Simulation summary

| Compound | Symmetry | Case | Method | Remark | Result | experiment |
|---|---|---|---|---|---|---|
| ordered Zr0.5Hf0.5N | P-6m2 | - | PET-OMat-S (machine-learned potential) | - | K_0 237 GPa | - |
| AlCu | P-6m2 | -0.75% uniaxial strain along [0001] | PET-OMAD-S (machine-learned potential) | - | lowest Γ-point phonon frequency excluding acoustic modes (imaginary reported as negative) 172.6 cm-1 | - |
| MoS2 | - | two-dimensional (2D) nanosheet, -2% uniaxial strain along a shortest lattice vector | HSE06 | - | calculated lowest direct band-gap energy E_dir 2.254 eV | - |
| Bi2Ni3Sn2 | Cm | - | RPBE | doubtful: it includes the strain energy of another functional's geometry | formation energy per atom -0.03 eV atom⁻¹ | - |
| ordered W0.75Mo0.25Te2 | P-6m2 | - | HSE06@PBE | - | calculated lowest direct band-gap energy E_dir 1.437 eV | - |
| MnCo2Ge | Fm-3m | - | PBEsol | - | DOS within ~0.2 eV of E_F 0.318 states/eV per atom; mean Fermi speed 5.074 10⁵ m/s; spin polarisation near the Fermi level 97.52 %; maximum local spin moment 2.908 Bohr magnetons | ordered moment 3.61 μB (for Mn, spin moment, neutron scattering) |
| ordered MoS0.75Te1.25 | Pm | - | r2SCAN+D3(BJ) | - | average volume per atom 23.7 Å^3/atom | - |
| Ti2AlRuO6 | R3 | - | PBE | - | spin polarisation near the Fermi level 94.09 %; maximum local spin moment 0.471 Bohr magnetons | - |
| IrLaSi3 | I4mm | -1% biaxial strain in the (001) plane | r2SCAN | - | DOS within ~0.2 eV of E_F 0.296 states/eV per atom; E_strained − E_unstrained 2.696 meV atom⁻¹; mean in-plane stress (negative in compression) -2.409 GPa | - |
| K2SeBr3I3 | R3m | - | PBEsol | - | average volume per atom 35.3 Å^3/atom | - |
| Pb4S2SnTe3 | C2/m | +1% biaxial strain in the (001) plane | PET-OMat-S (machine-learned potential) | - | E_strained − E_unstrained 1.513 meV atom⁻¹; mean in-plane stress (negative in compression) 0.760 GPa | - |
| Se2V | P-3m1 | on the lattice of HfSe2 | PBE+D3(BJ) | - | lowest Γ-point phonon frequency excluding acoustic modes (imaginary reported as negative) -32.94 cm-1 | - |
| CoNiSnZn | P4mm | - | LDA | - | calculated band-gap energy 0.00 eV | - |
| NaSbTe2 | R-3m | - | PBEsol | - | theoretical density 5.375 g/cm^3; average nearest-neighbor distance 3.100 Å; unit-cell edge length a 4.358 Å; c lattice constant 22.54 Å; minimum Na–neighbor distance d_min 3.225 Å | NaSbTe2 (cubic, Fm-3m): density 5.24 g/cm³ (calculated from lattice parameters; quenched, metastable) |
| rock-salt AgBr | Fm-3m | - | r2SCAN | - | average volume per atom 24.2 Å^3/atom | volume 24.04 Å³/atom (diffraction) |
| As2MnO6 | P-31m | - | revPBE | - | maximum local spin moment 4.633 Bohr magnetons | - |